Calculated properties

crystal	symmetry	functional	result	lab value
skutterudite CoSb$_3$	-	r²SCAN+D4	isotropic modulus of rigidity 67.4 GPa; orientation-averaged Young's modulus 164 GPa; Poisson coefficient ν in the isotropic approximation 0.214; elastic stiffness coefficient c$_{11}$ 207 GPa; elastic stiffness coefficient c$_{12}$ 39.5 GPa; elastic stiffness coefficient c$_{13}$ 39.5 GPa	shear modulus 61 GPa (skutterudite, 298 K, 99% dense), Young's modulus 136 GPa (skutterudite, 298 K, 99% dense), Poisson's ratio 0.23 (skutterudite, 298 K, 99% dense)
perovskite KMgF$_3$	-	AM05	isotropic modulus of rigidity 44.2 GPa; orientation-averaged Young's modulus 109 GPa; Poisson coefficient ν in the isotropic approximation 0.230; elastic stiffness coefficient c$_{11}$ 126 GPa; elastic stiffness coefficient c$_{12}$ 37.7 GPa; elastic stiffness coefficient c$_{13}$ 37.7 GPa	shear modulus 48.75 GPa (cubic perovskite, 293 K, Hill average of single-crystal elastic constants, ultrasonic pulse), Poisson's ratio 0.233 (perovskite, single crystal, 293 K, Hill average of single-crystal constants, ultrasonic pulse), C11 138.5 GPa (298 K, ultrasonic pulse superposition), C12 44.1 GPa (298 K, ultrasonic pulse superposition)
cubic AlAs	-	r²SCANh	isotropic modulus of rigidity 46.1 GPa; orientation-averaged Young's modulus 115 GPa; Poisson coefficient ν in the isotropic approximation 0.252; elastic stiffness coefficient c$_{11}$ 120 GPa; elastic stiffness coefficient c$_{12}$ 56.7 GPa; elastic stiffness coefficient c$_{13}$ 56.7 GPa	shear modulus 42.4 GPa, Young's modulus 116 GPa, Poisson's ratio 0.26 (zincblende), C11 119 GPa (zincblende, 298 K), C12 57.5 GPa (zincblende)
MnSiO$_3$ clinopyroxene	-	r²SCAN+rVV10	isotropic modulus of rigidity 48.6 GPa; orientation-averaged Young's modulus 123 GPa; Poisson coefficient ν in the isotropic approximation 0.269; elastic stiffness coefficient c$_{11}$ 209 GPa; elastic stiffness coefficient c$_{12}$ 94.7 GPa; elastic stiffness coefficient c$_{13}$ 83.2 GPa	-
tetragonal WSi2	I4/mmm	MS2	isotropic modulus of rigidity 202 GPa; orientation-averaged Young's modulus 471 GPa; Poisson coefficient ν in the isotropic approximation 0.166; elastic stiffness coefficient c$_{11}$ 446 GPa; elastic stiffness coefficient c$_{12}$ 128 GPa; elastic stiffness coefficient c$_{13}$ 98.8 GPa	shear modulus 204 GPa, Young's modulus 468 GPa, Poisson's ratio 0.14, C11 442.8 GPa, C12 121.7 GPa, C13 81 GPa
Er	P6$_3$/mmc, No. 194	DFT-r2SCAN	isotropic modulus of rigidity 32.0 GPa; orientation-averaged Young's modulus 77.5 GPa; Poisson coefficient ν in the isotropic approximation 0.212; elastic stiffness coefficient c$_{11}$ 90.9 GPa; elastic stiffness coefficient c$_{12}$ 31.2 GPa; elastic stiffness coefficient c$_{13}$ 17.9 GPa	shear modulus 28.3 GPa (hcp, 300 K), Young's modulus 69.9 GPa (hcp, 298 K), Poisson's ratio 0.25 (hcp, 298 K), C11 84.1 GPa (hexagonal, single crystal, 298 K), C12 29.29 GPa (hcp, 300 K), C13 22.6 GPa (single crystal)
wurtzite AlN	P6$_3$mc, No. 186	DFT-PBEsol	isotropic modulus of rigidity 119 GPa; orientation-averaged Young's modulus 298 GPa; Poisson coefficient ν in the isotropic approximation 0.253; elastic stiffness coefficient c$_{11}$ 379 GPa; elastic stiffness coefficient c$_{12}$ 136 GPa; elastic stiffness coefficient c$_{13}$ 107 GPa	shear modulus 131 GPa, Young's modulus 300 GPa (ceramic, 95% purity, zero open porosity), Poisson's ratio 0.239 (wurtzite), C11 410.5 GPa (single crystal, 300 K), C12 149 GPa (wurtzite, 298 K), C13 99 GPa (wurtzite, 298 K)
CsCl-type TmCd	Pm-3m	DFT-HSE06	isotropic modulus of rigidity 34.0 GPa; orientation-averaged Young's modulus 86.5 GPa; Poisson coefficient ν in the isotropic approximation 0.270; elastic stiffness coefficient c$_{11}$ 85.9 GPa; elastic stiffness coefficient c$_{12}$ 51.2 GPa; elastic stiffness coefficient c$_{13}$ 51.2 GPa	-
orthorhombic gadolinium ferrite	-	r²SCAN+D3	isotropic modulus of rigidity 86.3 GPa; orientation-averaged Young's modulus 225 GPa; Poisson coefficient ν in the isotropic approximation 0.307; elastic stiffness coefficient c$_{11}$ 294 GPa; elastic stiffness coefficient c$_{12}$ 147 GPa; elastic stiffness coefficient c$_{13}$ 149 GPa	-
permingeatite (Cu$_3$SbSe$_4$)	-	HSEsol	isotropic modulus of rigidity 28.1 GPa; orientation-averaged Young's modulus 74.1 GPa; Poisson coefficient ν in the isotropic approximation 0.319; elastic stiffness coefficient c$_{11}$ 90.2 GPa; elastic stiffness coefficient c$_{12}$ 57.5 GPa; elastic stiffness coefficient c$_{13}$ 56.8 GPa	shear modulus 19 GPa (298 K), Young's modulus 53 GPa (298 K), Poisson's ratio 0.3 (polycrystal, 96.6% dense, 295 K, from measured sound velocities)
Cr$_2$GeC MAX phase	P6$_3$/mmc, No. 194	DFT-HSE06	isotropic modulus of rigidity 99.0 GPa; orientation-averaged Young's modulus 245 GPa; Poisson coefficient ν in the isotropic approximation 0.236; elastic stiffness coefficient c$_{11}$ 301 GPa; elastic stiffness coefficient c$_{12}$ 118 GPa; elastic stiffness coefficient c$_{13}$ 76.3 GPa	shear modulus 80 GPa (ultrasound), Young's modulus 200 GPa (polycrystal), Poisson's ratio 0.29 (ultrasound)
Be$_2$SiO$_4$	R-3, No. 148	revTPSS	isotropic modulus of rigidity 95.9 GPa; orientation-averaged Young's modulus 244 GPa; Poisson coefficient ν in the isotropic approximation 0.273; elastic stiffness coefficient c$_{11}$ 313 GPa; elastic stiffness coefficient c$_{12}$ 133 GPa; elastic stiffness coefficient c$_{13}$ 85.8 GPa	shear modulus 98.9 GPa (phenacite, single crystal, 298 K, isotropic average), C11 341.9 GPa (phenacite, single crystal, 298 K), C12 148 GPa, C13 136 GPa
wurtzite ZnO	P63mc	r²SCAN+rVV10	isotropic modulus of rigidity 40.1 GPa; orientation-averaged Young's modulus 111 GPa; Poisson coefficient ν in the isotropic approximation 0.380; elastic stiffness coefficient c$_{11}$ 211 GPa; elastic stiffness coefficient c$_{12}$ 134 GPa; elastic stiffness coefficient c$_{13}$ 119 GPa	shear modulus 47 GPa, Young's modulus 125 GPa (polycrystal, 298 K), Poisson's ratio 0.345 (isotropic average of measured elastic constants), C11 209.7 GPa (zincite, single crystal, 298 K), C12 120 GPa (zincite, single crystal, 298 K), C13 105.1 GPa (single crystal)
h-LuMnO$_3$	P6$_3$cm, No. 185	r²SCAN+D3	isotropic modulus of rigidity 80.8 GPa; orientation-averaged Young's modulus 211 GPa; Poisson coefficient ν in the isotropic approximation 0.305; elastic stiffness coefficient c$_{11}$ 244 GPa; elastic stiffness coefficient c$_{12}$ 128 GPa; elastic stiffness coefficient c$_{13}$ 135 GPa	-
Cs2KMnF6	Fm-3m	PBE0	isotropic modulus of rigidity 16.9 GPa; orientation-averaged Young's modulus 43.4 GPa; Poisson coefficient ν in the isotropic approximation 0.286	-
delta-AlO(OH)	Pmn2$_1$, No. 31	LAK	isotropic modulus of rigidity 137 GPa; orientation-averaged Young's modulus 318 GPa; Poisson coefficient ν in the isotropic approximation 0.160; elastic stiffness coefficient c$_{11}$ 438 GPa; elastic stiffness coefficient c$_{12}$ 70.7 GPa; elastic stiffness coefficient c$_{13}$ 110 GPa	shear modulus 145.2 GPa (single crystal, Brillouin scattering)